DFT results

layered hexagonal (held flat) Al0.75Sc0.25N with Y on 16.7% of the cation sites, stress-free, one quasi-random Al28Sc12Y8N48 cell
functional: DFT (LDA)
remark: not checked against measurements
a-axis lattice constant: 3.486 Å
c-axis length: 4.377 Å

zinc blende AlN with Hf on 4.17% of the cation sites and C on 4.17% of the anion sites, stress-free, one quasi-random Al46Hf2C2N46 cell
functional: DFT (LDA)
remark: not checked against measurements
a-axis lattice constant: 4.373 Å

ScRu<sub>2</sub> [P6<sub>3</sub>/mmc, no. 194]
functional: DFT-PBEsol
cell parameter a: 5.0762 Å
unit cell dimension c: 8.5155 Å
measured: a = 5.195, c = 8.525 Å (MgZn2 type (C14))

HfMo2 [Fd-3m]
functional: DFT-r2SCAN
cell parameter a: 7.548 Å
measured: a = 7.545 Å (diffraction)

LaZn<sub>2</sub> [Imma, no. 74], cell edges ordered a < c < b
functional: DFT-r2SCAN
cell parameter a: 4.673 Å
lattice parameter b: 7.614 Å
unit cell dimension c: 7.459 Å
measured: a = 4.689, b = 7.638, c = 7.593 Å (diffraction, on the paper's own axes)

layered hexagonal Al<sub>0.67</sub>Sc<sub>0.33</sub>N alloyed with Ga (16.7% of the cation sublattice), flat layers imposed, wz (0001) in-plane lattice, ε<sub>∥</sub> = -2%, 1 SQS, Al<sub>24</sub>Sc<sub>16</sub>Ga<sub>8</sub>N<sub>48</sub>
functional: DFT (LDA)
remark: not checked against measurements
a-axis lattice constant: 3.184 Å
c-axis length: 4.607 Å

Sc<sub>2</sub>Pt [Pnma, no. 62], b is the shortest and c the longest lattice vector
functional: DFT-r2SCAN
cell parameter a: 6.603 Å
lattice parameter b: 4.501 Å
unit cell dimension c: 8.218 Å
measured: a = 6.592, b = 4.491, c = 8.206 Å (diffraction, on the paper's own axes)

wurtzite AlN alloyed with In and La at 4.17% and 4.17% of the cation sites, respectively, fully relaxed Al<sub>44</sub>In<sub>2</sub>La<sub>2</sub>N<sub>48</sub> supercell, one special quasi-random structure
functional: DFT (LDA)
remark: not checked against measurements
a-axis lattice constant: 3.141 Å
c-axis length: 5.026 Å

wurtzite Al<sub>0.75</sub>Sc<sub>0.25</sub>N alloyed with Y at 16.7% of the cation sites, film orientation (0001), -1% biaxial strain, Al<sub>28</sub>Sc<sub>12</sub>Y<sub>8</sub>N<sub>48</sub> simulation cell, one quasi-random structure
functional: DFT-PBEsol
remark: not checked against measurements
a-axis lattice constant: 3.324 Å
c-axis length: 5.099 Å

zinc blende GaN co-doped with 12.5% Mg and 12.5% Si on the cation sites, fully relaxed Ga<sub>36</sub>Mg<sub>6</sub>Si<sub>6</sub>N<sub>48</sub> supercell, one special quasi-random structure
functional: r2SCAN+rVV10
remark: not checked against measurements
a-axis lattice constant: 4.468 Å

cation-anion co-doped bulk AlN in the graphite-like hexagonal phase (sheets held planar, Zn replacing 2.08% of cations and O replacing 2.08% of anions), fully relaxed Al<sub>47</sub>ZnN<sub>47</sub>O supercell, one special quasi-random structure
functional: DFT-PBEsol
remark: not checked against measurements
a-axis lattice constant: 3.303 Å
c-axis length: 4.151 Å

wurtzite AlN alloyed with B at 2.08% of the cation sites, fully relaxed Al<sub>47</sub>BN<sub>48</sub> supercell, one special quasi-random structure
functional: DFT-HSE06
remark: not checked against measurements
a-axis lattice constant: 3.094 Å
c-axis length: 4.951 Å

AlN:Zn,V (16.7 and 8.33 cat%, respectively), layered hexagonal structure with the layers fixed flat, fully relaxed Al<sub>36</sub>Zn<sub>8</sub>V<sub>4</sub>N<sub>48</sub> supercell, one special quasi-random structure
functional: DFT (LDA)
remark: not checked against measurements
a-axis lattice constant: 3.293 Å
c-axis length: 4.186 Å

wurtzite BeO alloyed with Mg at 4.17% of the cation sites, fully relaxed Be<sub>46</sub>Mg<sub>2</sub>O<sub>48</sub> supercell, one special quasi-random structure
functional: DFT-PBEsol
remark: not checked against measurements
a-axis lattice constant: 2.718 Å
c-axis length: 4.400 Å

C54 titanium disilicide, a shortest, b intermediate, c longest
functional: DFT-r2SCAN
cell parameter a: 4.7789 Å
lattice parameter b: 8.228 Å
unit cell dimension c: 8.5215 Å
measured: a = 4.8, b = 8.27, c = 8.55 Å (quoted from Rosenkranz and Frommeyer, on the paper's own axes)

rock salt GaN with Zn on 6.25% of the cation sites and Mo on 2.08% of the cation sites, stress-free, one quasi-random Ga44Zn3MoN48 cell
functional: DFT (LDA)
remark: not checked against measurements
a-axis lattice constant: 4.195 Å

polar orthorhombic Hf<sub>0.5</sub>Zr<sub>0.5</sub>O<sub>2</sub> (space group Pca2_1) with 3.12% of the cations replaced by Ga and 3.12% by Ta, fully relaxed Hf<sub>15</sub>Zr<sub>15</sub>GaTaO<sub>64</sub> supercell, one special quasi-random structure
functional: r2SCAN+rVV10
remark: not checked against measurements
a-axis lattice constant: 5.249 Å
lattice constant b: 5.027 Å
c-axis length: 5.054 Å

layered hexagonal (held flat) AlN with compensating vacancies on 4.17% of the cation sites and compensating vacancies on 4.17% of the N sites, stress-free, Al46N46 cell
functional: r2SCAN+rVV10
a-axis lattice constant: 3.298 Å
c-axis length: 4.139 Å

face-centered cubic random alloy of composition Ag<sub>0.833</sub>Mg<sub>0.167</sub>
functional: DFT-r2SCAN
lattice parameter (a): 4.118 Å
average Ag-Ag bond length, d<sub>avg</sub>: 2.915 Å
average Ag-Mg bond length, d<sub>avg</sub>: 2.893 Å
average Mg-Mg bond length, d<sub>avg</sub>: 3.085 Å

polar Pca2₁ phase of ZrO<sub>2</sub> with 3.12 cat.% Ca and compensating vacancies on 1.56% of O sites, film orientation (001), +3% biaxial strain, Zr<sub>31</sub>CaO<sub>63</sub> simulation cell, one quasi-random structure
functional: DFT-PBEsol
remark: not checked against measurements
a-axis lattice constant: 5.417 Å
lattice constant b: 5.206 Å
c-axis length: 5.004 Å

zinc blende GaN co-doped with 8.33% Zn and 8.33% Hf on the cation sites, fully relaxed Ga<sub>40</sub>Zn<sub>4</sub>Hf<sub>4</sub>N<sub>48</sub> supercell, one special quasi-random structure
functional: DFT (LDA)
remark: not checked against measurements
a-axis lattice constant: 4.498 Å

wurtzite AlN alloyed with B at 6.25% of the cation sites, fully relaxed Al<sub>45</sub>B<sub>3</sub>N<sub>48</sub> supercell, one special quasi-random structure
functional: DFT (LDA)
remark: not checked against measurements
a-axis lattice constant: 3.056 Å
c-axis length: 4.895 Å

wurtzite AlN alloyed with Mg and Ti at 8.33% and 8.33% of the cation sites, respectively, film orientation (0001), +3% biaxial strain, Al<sub>40</sub>Mg<sub>4</sub>Ti<sub>4</sub>N<sub>48</sub> simulation cell, one quasi-random structure
functional: DFT (LDA)
remark: not checked against measurements
a-axis lattice constant: 3.225 Å
c-axis length: 4.800 Å

polar Pca2₁ phase of HfO<sub>2</sub> with 9.38 cat.% Co and compensating vacancies on 4.69% of O sites, fully relaxed Hf<sub>29</sub>Co<sub>3</sub>O<sub>61</sub> supercell, one special quasi-random structure
functional: DFT-r2SCAN
remark: not checked against measurements
a-axis lattice constant: 5.206 Å
lattice constant b: 5.031 Å
c-axis length: 5.061 Å

rock salt Al0.83Sc0.17N with La on 4.17% of the cation sites, stress-free, one quasi-random Al38Sc8La2N48 cell
functional: DFT (LDA)
remark: not checked against measurements
a-axis lattice constant: 4.176 Å

rock-salt Al<sub>0.75</sub>Sc<sub>0.25</sub>N with 18.8% Si substitution and 6.25% compensating cation vacancies (both per cation site), fully relaxed Al<sub>24</sub>Sc<sub>12</sub>Si<sub>9</sub>N<sub>48</sub> supercell, one special quasi-random structure
functional: DFT-PBEsol
remark: not checked against measurements
a-axis lattice constant: 4.159 Å

polar orthorhombic (Pca21) ZrO2 with Sc on 6.25% of the cation sites and compensating vacancies on 1.56% of the O sites, (001) film at +1% biaxial strain, one quasi-random Zr30Sc2O63 cell
functional: DFT-r2SCAN
remark: not checked against measurements
a-axis lattice constant: 5.329 Å
lattice constant b: 5.121 Å
c-axis length: 5.078 Å

polar orthorhombic HfO<sub>2</sub> (space group Pca2_1) with 6.25% of the cations replaced by La and 6.25% by Ta, film orientation (001), -2% biaxial strain, Hf<sub>28</sub>La<sub>2</sub>Ta<sub>2</sub>O<sub>64</sub> simulation cell, one quasi-random structure
functional: DFT (LDA)
remark: not checked against measurements
a-axis lattice constant: 5.099 Å
lattice constant b: 4.917 Å
c-axis length: 5.111 Å

polar orthorhombic (Pca21) HfO<sub>2</sub> with La on 6.25% of the cation sites and F on 3.12% of the anion sites, fully relaxed Hf<sub>30</sub>La<sub>2</sub>O<sub>62</sub>F<sub>2</sub> supercell, one special quasi-random structure
functional: DFT-r2SCAN
remark: not checked against measurements
a-axis lattice constant: 5.290 Å
lattice constant b: 5.074 Å
c-axis length: 5.108 Å

fluorite-type PtAl2 [Fm-3m]
functional: DFT-r2SCAN
cell parameter a: 5.905 Å
measured: a = 5.92 Å (cF12)

polar orthorhombic (Pca21) HfO2 with Y on 6.25% of the cation sites and Nb on 6.25% of the cation sites, stress-free, one quasi-random Hf28Y2Nb2O64 cell
functional: DFT-r2SCAN
remark: not checked against measurements
a-axis lattice constant: 5.257 Å
lattice constant b: 5.043 Å
c-axis length: 5.072 Å

zinc blende GaN co-doped with 4.17% Mg and 2.08% Nb on the cation sites, fully relaxed Ga<sub>45</sub>Mg<sub>2</sub>NbN<sub>48</sub> supercell, one special quasi-random structure
functional: r2SCAN+rVV10
remark: not checked against measurements
a-axis lattice constant: 4.506 Å